Calculated properties

Compound, Space group, System, Functional, Remark, Result, experiment
TiSiC2, P3m1, [11-20] axis strained uniaxially by +2.25%, r2SCAN, -, average transverse strain -0.721 %, -
ordered Cd0.25Hg0.75S, P-43m, -, PET-OMAD-S (machine-learned potential), -, E_f -0.30 eV/atom, -
Si2GeSn, Pmm2, -, rev-vdW-DF2, without LO-TO splitting, ω_max(Γ) 431 1/cm, -
rock salt barium telluride, -, under biaxial strain of -1% in the (110) plane, PBEsol on HSE06 bands + SOC, -, "mean mobility of electrons over crystal directions at 300 K 59.24 cm² V⁻¹ s⁻¹; μn (∥ strain plane, avg., 300 K) 59.59 cm² V⁻¹ s⁻¹; out-of-plane component of the electron mobility μn under in-plane strain (300 K) 58.56 cm² V⁻¹ s⁻¹; hole mobility μh at 300 K (averaged over directions) 42.92 cm² V⁻¹ s⁻¹; 300 K average hole mobility in the plane of the applied strain 45.79 cm² V⁻¹ s⁻¹; 300 K hole mobility in the direction normal to the strained plane 37.17 cm² V⁻¹ s⁻¹", -
AlBAs2, P-4m2, under biaxial strain of -1% in the (001) plane, HSE06@PBE, -, computed minimum direct band gap 1.401 eV, -
GeSSe, P3m1, -, LDA, -, atomic volume 20.1 Å^3/atom, -
zinc blende gallium antimonide, -, -, rev-vdW-DF2, -, atomic volume 30.1 Å^3/atom, -
TiO (titanium monoxide), P63/mmc, -, r2SCAN, -, atomic volume 9.6 Å^3/atom, TiO (Fm-3m): volume 9.11 Å³/atom (diffraction)
Ga2BAs2Sb, I-4m2, -, r2SCAN, -, E_f -0.01 eV/atom, -
B2 nickel monoaluminide, -, -, PBEsol, without LO-TO splitting, ω_max(Γ) 303 1/cm, -
ordered Si0.5Ge0.5, Pmma, under biaxial strain of -1.5% in the (001) plane, GFN1-xTB (tight binding), -, "strain energy 3.957 meV per atom; average in-plane normal stress (+ tensile, − compressive) -1.833 GPa", -
HfTiCP, P4/mmm, -, PBEsol, -, DOS within ~0.2 eV of EF 0.376 states/eV per atom; mean magnitude of the group velocity on the Fermi surface 5.812 10⁵ m/s; arithmetic mean of the Voigt and Reuss shear moduli 121.0 GPa; Hill-averaged Young's modulus 296.5 GPa; single-crystal elastic constant C11 318.0 GPa; single-crystal elastic constant C12 139.0 GPa, -
AuHf2, I4/mmm, -, r2SCAN, -, in-plane ρ0 × λ (⊥ c) 19.39 10⁻¹⁶ Ω m²; out-of-plane (c-axis) ρλ product 31.68 10⁻¹⁶ Ω m², -
SnBeS2, P3m1, -, PET-MAD-S 1.6 (machine-learned potential), -, E_f -0.68 eV/atom, -
MoZrC2, P-6m2, -, SCAN, doubtful: it includes the strain energy of another functional's geometry, E_f -0.46 eV/atom, -
NbC (niobium(IV) carbide), P63/mmc, -, PET-OMAD-S (machine-learned potential), -, atomic volume 10.9 Å^3/atom, NbC (Fm-3m): volume 11.16 Å³/atom (diffraction)